First-principles data

- SrTa2O6 (P4/mmm): DFT-r2SCAN cell volume per atom 14 A^3/atom; vs experimental value: SrTa2O6 (Pnma): volume 13.12 Å³/atom (diffraction)
- Li2TlI3 (No. 115), under 4 GPa: AM05 cell volume per atom 29 A^3/atom
- MgCd2STe2 (C2): PET-OMAD-S (machine-learned potential) cell volume per atom 27 A^3/atom
- CsNaLiTaS4 (I-4): DFT-r2SCAN cell volume per atom 28 A^3/atom
- In3As2N (No. 36): r2SCAN+rVV10+SOC cell volume per atom 23 A^3/atom
- ordered Ga0.5Al1.5BSb3 (No. 156): DFT-r2SCAN cell volume per atom 26 A^3/atom
- Ba4HfGe3O12 (P4/mmm): MACE-MPA-0 (machine-learned potential) cell volume per atom 13 A^3/atom
- PtPO2F6 (No. 65): HSE06+D3(BJ) cell volume per atom 13 A^3/atom
- BaAuZn2Si (No. 107): HSEsol cell volume per atom 21 A^3/atom
- Ba6PtAg (Amm2): DFT-PBEsol cell volume per atom 43 A^3/atom
- Ba3Sr3As2PBr3 (No. 8), ε_biax = +3.6% in the (010) plane: SevenNet-0 (machine-learned potential) cell volume per atom 37 A^3/atom
- Ba2YAg5S6 (No. 12): PET-MAD-S 1.6 (machine-learned potential) cell volume per atom 23 A^3/atom
- kesterite Ag2ZnSiS4, -0.8% strain applied along the [110] axis: DFT-PBEsol cell volume per atom 20 A^3/atom
- Mg4Cd2TeSe5 (P1): DFT-r2SCAN cell volume per atom 28 A^3/atom
- Zr3AlC (No. 221): DFT-HSE06 cell volume per atom 18 A^3/atom
- CdGeP2 chalcopyrite: DFT (LDA) cell volume per atom 22 A^3/atom; vs experimental value: volume 22.15 Å³/atom (diffraction)
- Sc4AsSe3 (No. 65), ε_biax = +3% in the (001) plane: DFT-PBEsol cell volume per atom 20 A^3/atom
- Ti2Cu3Ag (P-6m2): EAM (force field) cell volume per atom 15 A^3/atom
- tetragonal SrMoO4: DFT-PBEsol cell volume per atom 14 A^3/atom; vs experimental value: volume 14.71 Å³/atom (diffraction)
- TiGa (No. 62): DFT-HSE06 cell volume per atom 16 A^3/atom
- GaAl3N3As (No. 8), under 4 GPa: DFT-r2SCAN cell volume per atom 13 A^3/atom
- ordered Mg0.75Cd0.25Te (No. 215), under 1 GPa: DFT-PBEsol cell volume per atom 33 A^3/atom
- ordered Rb0.5K0.5AuSe (No. 164): PET-OMat-S+D3(BJ) (machine-learned potential) cell volume per atom 28 A^3/atom
- Rb3BAs2 (No. 15), under 3 GPa: DFT-PBEsol cell volume per atom 29 A^3/atom; vs experimental value: Rb3BAs2 (C2/c) at ambient pressure: volume 34.62 Å³/atom (diffraction)